Computed values

At the r2SCAN meta-GGA level, the manganese rhodium nitride Mn3RhN (space group #221) (+3.6% biaxial strain in the (001) plane) (remark: doubtful) shows a DOS within ~0.2 eV of EF of 1.429 states/eV per atom.
According to LAK, awaruite (Ni3Fe) (+3% biaxial strain in the (001) plane, other dimensions held) has a DOS within ~0.2 eV of EF of 0.515 states/eV per atom, a spin polarisation near the Fermi level of -50.51 %, a highest spin moment of any atom of 3.384 μB, an E_strain of 22.47 meV atom⁻¹ and a mean in-plane stress (negative in compression) of 9.947 GPa. Measurements on unstrained Ni3Fe (Pm-3m) find an ordered moment of 3 μB (for Fe, ordered alloy, approximate value, neutron scattering).
According to DFT (PBE), the Sc-Li-Sn compound Sc2Li2Sn (space group #127) has a DOS within ~0.2 eV of EF of 1.242 states/eV per atom.
At the DFT (PBE) level, A15 Cr3Ir (remark: doubtful) shows a DOS within ~0.2 eV of EF of 1.528 states/eV per atom.
At the rev-vdW-DF2 level, tetragonal SrRuO3 (space group #140) (+2% biaxial strain in the (001) plane) shows a DOS within ~0.2 eV of EF of 0.617 states/eV per atom, a spin polarisation near the Fermi level of -22.39 % and a highest spin moment of any atom of 1.139 μB. Experiment gives unstrained SrRuO3 (Pnma) an ordered moment of 1.4 μB (for Ru, neutron powder diffraction).
According to DFT (PBE), MgCdSn2Se4 (space group Cmmm) (+0.8% uniaxial strain along [001]) has a DOS within ~0.2 eV of EF of 0.150 states/eV per atom, an E_strain of 0.254 meV atom⁻¹ and a uniaxial tensile stress (negative in compression) of 0.454 GPa.
According to SCAN, CaPbNb2O6 (space group Amm2) has a DOS within ~0.2 eV of EF of 0.334 states/eV per atom.
At the DFT (PBE) level, the W-Nb-Co compound WNbCo4 (space group #216) shows a DOS within ~0.2 eV of EF of 1.686 states/eV per atom, a spin polarisation near the Fermi level of -6.72 % and a highest spin moment of any atom of 0.169 μB.
According to r²SCAN+rVV10, the cesium copper iodide CsCuI3 (space group #194) (on the lattice of CsMnI3) has a DOS within ~0.2 eV of EF of 0.841 states/eV per atom and a highest spin moment of any atom of 0.333 μB.
At the DFT-LDA level, the iridium platinum silicide IrPt3Si4 (space group #6) (-2.4% biaxial strain in the (010) plane) shows a DOS within ~0.2 eV of EF of 0.220 states/eV per atom.
At the DFT (PBEsol) level, CdHgO2 (space group P4/mmm) (+2.4% biaxial strain in the (001) plane) shows a DOS within ~0.2 eV of EF of 0.152 states/eV per atom, an average vF of 4.017 10⁵ m/s, an E_strain of 5.650 meV atom⁻¹ and a mean in-plane stress (negative in compression) of 2.921 GPa.
At the rev-vdW-DF2 level, Pt3TeSSe4 (space group #8) shows a DOS within ~0.2 eV of EF of 0.222 states/eV per atom.